First-principles data

Task: estimate the DFT-r2SCAN result for BaCaTi2O6 [I-42m].
Answer: enthalpy of formation -3.38 eV/atom

Task: estimate the PET-OMat-S (machine-learned potential) result for Ta3SiC4 [P-43m].
Answer: enthalpy of formation 0.08 eV/atom

Task: estimate the DFT-r2SCAN result for ordered GaAs0.5Sb0.5 [P3m1, #156].
Answer: enthalpy of formation -0.29 eV/atom

Q: What does DFT-PBEsol give for a sheet of CrO6W (remark: doubtful: it includes the strain energy of another functional's geometry)?
A: The enthalpy of formation is -1.78 eV/atom.

Q: What does DFT-PBE give for ordered Sn0.25Ge0.75Te [Pm, #6] (remark: doubtful: it includes the strain energy of another functional's geometry)?
A: The enthalpy of formation is -0.10 eV/atom.

Task: estimate the DFT-PBEsol result for AuO2Sc [P6_3/mmc, #194].
Answer: enthalpy of formation -2.28 eV/atom

Q: What does DFT-PBEsol give for ordered PtGe0.5Si0.5 [Pmn2_1, #31]?
A: The enthalpy of formation is -0.61 eV/atom.

Task: estimate the SevenNet-0 (machine-learned potential) result for NaLaPb2O6 [Amm2].
Answer: enthalpy of formation -1.57 eV/atom

Task: estimate the MACE-MPA-0 (machine-learned potential) result for ordered Pd2Ge0.5Si0.5 [Pmmn, #59].
Answer: enthalpy of formation -0.47 eV/atom

Q: What does MS2 give for C5Ge7 [R3, #146] (remark: doubtful: it includes the strain energy of another functional's geometry)?
A: The enthalpy of formation is 0.56 eV/atom.

Q: What does DFT-PBE give for AuCu2PdSn2 [I4mm, #107]?
A: The enthalpy of formation is -0.15 eV/atom.

Q: What does WC give for C2Ca3Hf3Pb2 [P-4m2, #115] (remark: doubtful: it includes the strain energy of another functional's geometry)?
A: The enthalpy of formation is -0.29 eV/atom.

Experimentally, GaN (P63mc) has a formation enthalpy of -100 kJ/mol, or -0.54 eV/atom.
Task: estimate the DFT-r2SCAN result for GaN (remark: doubtful: it includes the strain energy of another functional's geometry).
Answer: enthalpy of formation -0.61 eV/atom

Task: estimate the DFT-PBE result for Tb5CoBi3 [P63/mcm].
Answer: enthalpy of formation -0.62 eV/atom

Q: What does DFT-r2SCAN give for ordered Cd0.5Mg0.5S0.5Se0.5 [R3m, #160] (remark: doubtful: it includes the strain energy of another functional's geometry)?
A: The enthalpy of formation is -1.16 eV/atom.

Task: estimate the AM05 result for CoTa2 [I4/mcm, #140] (remark: doubtful: it includes the strain energy of another functional's geometry).
Answer: enthalpy of formation -0.27 eV/atom